At the HSE06@PBE level, a sheet of α-GeS (1-layer) shows a theoretical smallest direct gap of 2.438 eV. As measured, bulk GeS (Pnma) has a smallest direct gap of 1.59 eV (single crystal, 295 K, photoreflectance). According to PBE0@PBE, a ZrS$_2$(010) slab (space group P2$_1$/c) (12.7 Å thin film) has a theoretical smallest direct gap of 2.732 eV. According to LDA, a ZnSiN$_2$(11$\bar{2}$0) slab (space group P3m1) (4.6 Å thin film) has a theoretical smallest direct gap of 1.157 eV. According to HSEsol, an Al$_2$CS(11$\bar{2}$0) slab (space group R3m) (3.4 Å thin film) has a theoretical smallest direct gap of 2.625 eV.